At the DFT-PBEsol level, GaInN2 in Cm (-0.75% biaxial strain in the (010) plane) shows a lattice constant a of 12.28 Å, a lattice constant b of 3.367 Å, a lattice constant c of 7.948 Å, a density of 6.678 g/cm³, a mean distance to the nearest neighbour of 1.990 Å and a shortest distance from N to its first shell of neighbours of 1.928 Å.
At the DFT-PBEsol level, Ba3LaTa3O12 in R3m shows a volume of 13.8 Å³/atom.
At the DFT (LDA) level, WTaN2 in P-6 shows a density of states within about 0.4 eV of the Fermi level of 0.475 states/eV per atom.
According to DFT (r2SCAN), GeSb2S2Te2 in Cm has a shortest distance from S to its first shell of neighbours of 2.330 Å and a longest distance from S to its first shell of neighbours of 3.241 Å.
At the rVV10 level, Ge2BiSbS5 in R3m shows a formation energy of -0.38 eV/atom.
According to DFT (r2SCAN), Zr3NbO8 in I4/mmm (at 4.5 GPa) has a change in volume of -1.639 %.
According to DFT-PBEsol, AlGaIn2S6 in R3 (R3 order with 62% unlike pairs) has a formation energy of -0.68 eV/atom.
According to DFT-PBE, ZnCa2N2 in I4/mmm (+1.2% uniaxial strain along [110]) (remark: without LO-TO splitting) has a highest zone-center phonon frequency of 659 cm-1.
According to DFT-PBE, Fe6Cr2P3 in Pmmn has a net magnetic moment of 0.39 μB/atom.
At the PET-OMAD-S (machine-learned potential) level, Cd3SeTe2 in Cm shows a volume of 32.1 Å³/atom.
At the SevenNet-l3i5 (machine-learned potential) level, Mg6S5Te in P3m1 shows a shear modulus (Hill average) of 18.16 GPa, a Young's modulus (Hill average) of 48.65 GPa, an elastic constant C11 of 77.19 GPa, an elastic constant C12 of 42.64 GPa, an elastic constant C13 of 33.38 GPa and an elastic constant C33 of 82.65 GPa.
At the HSE06@PBE level, a 2D slab of MoSeTe (+1.2% uniaxial strain in its plane, at right angles to a shortest lattice vector) shows an ionization energy of 5.11 eV.
According to DFT-PBE, GaIn4N3As2 in R3m has a lattice constant a of 3.777 Å, a lattice constant c of 48.26 Å, a density of 6.023 g/cm³, a mean distance to the nearest neighbour of 2.257 Å, a shortest distance from In to its first shell of neighbours of 2.159 Å and a longest distance from In to its first shell of neighbours of 2.616 Å.
According to MACE-MPA-0+D3(BJ) (machine-learned potential), LuOI in P4/nmm (+2% biaxial strain in the (001) plane) has a volume of 22.4 Å³/atom. Experiment gives unstrained LuOI (P4/nmm) a volume of 22.80 Å³/atom (293 K, diffraction).
According to PBEsol+D3(BJ), a 2D slab of Pb2Mg3SiCl18 has a formation energy of -1.33 eV/atom.
According to DFT-PBE, TlSr in Pm-3m (+2.4% biaxial strain in the (001) plane) has a lowest optical phonon at the zone centre (negative if imaginary) of 80.80 cm⁻¹.
At the PW91 level, a 2D slab of TiSSe (on the lattice of MoSSe) (remark: doubtful: the gap is so narrow that the bands may be crossed or inverted) shows a theoretical smallest direct gap of 0.469 eV.
According to DFT-PBE, MoCrN2 in P-3m1 (-1.5% biaxial strain in the (11-20) plane) (remark: doubtful) has a lattice constant a of 2.771 Å, a lattice constant c of 5.315 Å, a density of 8.165 g/cm³, a mean distance to the nearest neighbour of 2.052 Å, a shortest distance from Mo to its first shell of neighbours of 2.146 Å and a longest distance from Mo to its first shell of neighbours of 2.154 Å.
According to DFT-PBE, Mg2PBr in P3m1 (-2.4% biaxial strain in the (0001) plane) has a lowest optical phonon at the zone centre (negative if imaginary) of 71.23 cm⁻¹.
At the PET-OMAD-S (machine-learned potential) level, ZnCdO2 in P3m1 shows a bulk modulus of 116 GPa.
According to r2SCAN+D3(BJ), RuBr3 in P63/mcm (+2.4% biaxial strain in the (0001) plane, other dimensions held) has a mean distance to the nearest neighbour of 2.500 Å, a shortest distance from Ru to its first shell of neighbours of 2.500 Å and a longest distance from Ru to its first shell of neighbours of 2.500 Å.
At the DFT-PBEsol level, PtNiSi2 in Pmn21 (+1% uniaxial strain along [100]) shows a density of states within about 0.2 eV of the Fermi level of 0.274 states/eV per atom, an energy relative to the unstrained cell of 0.503 meV/atom and a uniaxial stress, positive in tension of 1.252 GPa.
At the DFT-PBEsol level, MgZnO2 in R-3m shows a transverse speed of sound in a polycrystal of 4.030 km/s and an elastic Debye temperature of 630.8 K.
At the DFT-PBEsol level, Mn5Si3 in P63/mcm (+1.5% biaxial strain in the (0001) plane) shows a density of states within about 0.4 eV of the Fermi level of 1.184 states/eV per atom, an energy relative to the unstrained cell of 7.353 meV/atom and a mean in-plane stress, positive in tension of 7.598 GPa.
According to DFT-PBE, Sc2Pt3Si2 in Pbam has a lattice constant a of 6.415 Å, a lattice constant b of 8.741 Å, a lattice constant c of 4.068 Å, a density of 10.65 g/cm³, a mean distance to the nearest neighbour of 2.540 Å and a shortest distance from Pt to its first shell of neighbours of 2.414 Å. In experiments on Sc2Pt3Si2 (Pbam), a = 6.349, b = 8.68, c = 4.032 Å (298 K, diffraction, on the paper's own axes).
According to DFT-PBE, Fe4LaB4 in P42/n has a lattice constant a of 7.107 Å and a lattice constant c of 3.805 Å.
According to DFT-PBE, Al5AsSb4 in Imm2 has a density of 4.016 g/cm³, a mean distance to the nearest neighbour of 2.616 Å, a lattice constant a of 4.346 Å, a lattice constant b of 21.69 Å, a lattice constant c of 6.113 Å and a mean distance from the Al site to its 4 nearest neighbours of 2.657 Å.
At the DFT (LDA) level, Co6ZrGe6 in P6/mmm (-0.8% biaxial strain in the (11-20) plane) shows a volume of 12.3 Å³/atom. When unstrained Co6ZrGe6 (P6/mmm) is measured, the volume is 13.32 Å³/atom (diffraction).
According to DFT (LDA), MgGaInO4 in R3m has a volume of 11.3 Å³/atom.
According to DFT-PBEsol, AgScRb2Cl6 in P4/mmm has a density of 3.277 g/cm³, a mean distance to the nearest neighbour of 2.696 Å, a lattice constant a of 7.356 Å, a lattice constant c of 5.025 Å and a mean distance from the Rb site to its 12 nearest neighbours of 3.639 Å.
According to DFT-PBEsol, Li2NbBiO6 in R3 has a theoretical smallest direct gap of 1.641 eV.
According to r2SCAN+D3(BJ), H2TeO4 in P212121 (-2.25% biaxial strain in the (001) plane, other dimensions held) has an energy relative to the unstrained cell of 3.641 meV/atom and a mean in-plane stress, positive in tension of -1.895 GPa.